## ordered W0.2Mo0.8 (Fmmm), under biaxial strain of -1% in the (001) plane
EAM (force field) results
volume per atom: 15.5 Å^3/atom

## GaAlO3 (Cm), +1% axial strain in the [001] direction
PET-MAD-S 1.6 (machine-learned potential) results
volume per atom: 10.0 Å^3/atom

## Re3B (Cmcm)
PBE results
volume per atom: 12.5 Å^3/atom
experiment: volume 12.21 Å³/atom (diffraction)

## L12 VPt3
SevenNet-l3i5 (machine-learned potential) results
volume per atom: 15.1 Å^3/atom
experiment: volume 14.49 Å³/atom (diffraction)

## Sc2MgHfO6 (R-3), at 3 GPa
PET-OMAD-S+D3(BJ) (machine-learned potential) results
volume per atom: 11.5 Å^3/atom

## Ga2AlSb3 (P3m1)
PBEsol results
volume per atom: 28.8 Å^3/atom

## ordered Hf0.5Zr0.5O2 (P-4m2), P = 3 GPa
r2SCAN results
volume per atom: 11.0 Å^3/atom

## Rb3Co2F7 (Fmm2)
PBE+U results
volume per atom: 16.4 Å^3/atom

## Pt4SiGe3 (Pm), +1% biaxial strain in the (010) plane
PBEsol results
volume per atom: 16.0 Å^3/atom

## GeS (germanium(II) sulfide) (R3m)
rev-vdW-DF2 results
volume per atom: 20.5 Å^3/atom
experiment: GeS (Pnma): volume 20.48 Å³/atom (diffraction)

## InB2N3 (Cmc2_1)
PET-OMAD-S (machine-learned potential) results
volume per atom: 8.3 Å^3/atom

## wurtzite magnesium monoxide
r2SCAN+D3(BJ) results
volume per atom: 11.7 Å^3/atom
experiment: MgO (Fm-3m): volume 9.33 Å³/atom (298 K, diffraction)